We ran optPBE-vdW on Hf substituting for Zr (6-fold site) in Zr10FeSb5 (C2) (1 in 20) (remark: doubtful: it includes the strain energy of another functional's geometry) and found that its substitution energy is 0.3 eV.

When Au7In6Sb2 (P-3m1) is calculated with PBEsol (remark: without LO-TO splitting), the highest optical phonon frequency at Γ is 143 cm^-1.

We ran PET-OMat-S (machine-learned potential) on intermetallic Co5Pd4Ni (No. 156) and found that its elastic stiffness coefficient c44 is 58.72 GPa and its ν_VRH is 0.323.

We ran PBEsol on a neutral cobalt monovacancy (next to 2 Co, 4 Fe and 6 Pd) in intermetallic Fe2Co3Pd3 (No. 115) (32-atom supercell, referenced to the pure elements) and found that its formation energy is 1.6 eV.

We ran r2SCAN on a (010)-oriented intermetallic Sr2Ag2In surface (No. 15) (6.1 Å thick film) and found that its theoretical bandgap energy is 0.0 eV.

We ran PET-MAD-S 1.6 (machine-learned potential) on Sc5Pd4Zn (P4/mmm) and found that its cell volume per atom is 18 Å³ per atom.

As measured, bulk Cd2ZnSe3 (alloy, P63mc) has a band gap of 1.99 eV (295 K, photoluminescence). When the (11-20) facet of cadmium zinc selenide (Cd2ZnSe3) (No. 156) (6.3 Å thick film) is calculated with HSE06, the theoretical bandgap energy is 2.5 eV.

We ran r2SCAN on the (100) surface of Pt4Pd4Zn (I4/mmm) (8.2 Å film) and found that its mean nearest-neighbour (NN) spacing is 2.672 angstrom, its film thickness measured between the outermost atomic centers is 6.794 angstrom and its shortest interatomic distance d_min is 2.614 angstrom.

We ran r2SCAN+SOC on Ag2CuSiS4 (No. 82) and found that its mean density of states in a window of roughly ±0.4 eV centred on EF is 0.571 states/eV per atom.

We ran BEEF-vdW on a (110)-oriented intermetallic LaSc5Zn4 surface (No. 123) (9.4 Å thick film) and found that its electron work function is 3.7 eV.

When gold substituting for palladium in PdNi3GeSi3 (No. 146) (1 out of 4) is calculated with PBEsol, the mean density of states in a window of roughly ±0.4 eV centred on EF is 0.423 states/eV per atom.

When a substitutional sulfur dopant (site 1 of 2) in C (No. 166) (S doping level: 1.92%) is calculated with r2SCAN+rVV10, the unit-cell parameter a is 2.465 angstrom, the lattice constant c is 21.16 angstrom, the average bond length at the dopant site (3 nearest neighbors) is 1.718 angstrom and the lattice volume change on a per-atom basis is 3.131 %.